Compound	Space group	System	measured	Theory	Remark	Result
Ba2LaNbO6	R-3	-	-	WC	-	ΔE_f -3.22 eV/atom
Si4Ta4Ti3Zr	Amm2	-	-	r²SCAN+SOC	-	theoretical bandgap energy 0.00 eV
BSTa	R-3m	-	-	rVV10	without LO-TO splitting	ω_max(Γ) 666 cm^-1
VTiGe4	C2/m	-	-	BEEF-vdW	-	ΔE_f -0.14 eV/atom
Al4IrSi2Sr	P4/mmm	on the lattice of CaIrAl4Si2	-	r²SCAN	-	300 K lattice-scattering resistivity in the basal plane 23.20 uOhm cm; ρ_ph(300 K) along c 40.21 uOhm cm; electron-phonon coupling constant λ 0.261; electronic MFP λ_e (T = 300 K) 13.61 nm
Ir2Nb3V3	R32	-	-	PBEsol	-	average volume per atom 15.0 A^3/atom
Ti2MoAl3	P2/m	-	-	HISS	-	average volume per atom 15.5 A^3/atom
AgI2Tl	I4/mcm	at 4 GPa	AgI2Tl (I4/mcm) at ambient pressure: volume 33.30 Å³/atom (diffraction)	HSE06	-	average volume per atom 30.2 A^3/atom